Calculated properties

crystal & space group & measured & theory & result \\
\hline
Li3Ba2F7 & P-421m, No. 113 & - & r²SCAN & static ε_r 7 \\
SbF4 & C2, No. 5 & SbF4 (P21/c): volume 15.59 Å³/atom (diffraction) & r2SCAN+D4 & volume 16 Å3/atom \\